Calculated properties

When wurtzite InN is calculated with GFN1-xTB (tight binding), the shear modulus (Hill average) is 28.51 GPa, the Young's modulus (Hill average) is 76.11 GPa, the elastic constant C11 is 118.5 GPa, the elastic constant C12 is 56.90 GPa, the elastic constant C13 is 52.31 GPa and the elastic constant C33 is 130.5 GPa. Measurements on it find a C12 of 104 GPa (wurtzite, 300 K). Measurements on InN (P63mc) find a C11 of 225 GPa (film, grazing-incidence inelastic x-ray scattering), a C13 of 108 GPa (film, grazing-incidence inelastic x-ray scattering) and a C33 of 265 GPa (film, grazing-incidence inelastic x-ray scattering). When orthorhombic ordered Si₀.₅Ge₀.₅ [No. 51] ([010], [100] shear strain component = +1.8%) is calculated with Tersoff (force field), the lowest optical phonon at the zone centre (negative if imaginary) is 179.9 cm⁻¹. We ran GGA-PBE on monoclinic HfTiCr₂N₄ [No. 10] and found that its calculated band gap is 0.0 eV. When SrO2 [I4/mmm] (on the lattice of SrN2) is calculated with r²SCAN, the calculated smallest direct gap is 3.039 eV. When V2AgO4 [I41/amd] (spins alternating (001) planes) is calculated with GGA-PBE, the density is 5.540 g/cm³ and the mean distance to the nearest neighbour is 2.010 Å. When 3C-SiC ((001)-plane biaxial strain: +1%) is calculated with GW (G0W0 from PBE), the calculated band gap is 2.1 eV. As measured, unstrained SiC (3C, F-43m) has a band gap of 2.2 eV (298 K). When Ge3SiO8 [Cmmm] (+1.5% biaxial strain in the (100) plane) is calculated with PET-OMat-S (machine-learned potential), the volume is 10 Å³/atom. We ran PET-OMat-S (machine-learned potential) on hexagonal NbAl₅ [No. 182] and found that its shear modulus (Hill average) is 78.30 GPa, its Young's modulus (Hill average) is 188.1 GPa, its elastic constant C11 is 190.5 GPa, its elastic constant C12 is 51.77 GPa, its elastic constant C13 is 62.98 GPa and its elastic constant C33 is 209.5 GPa.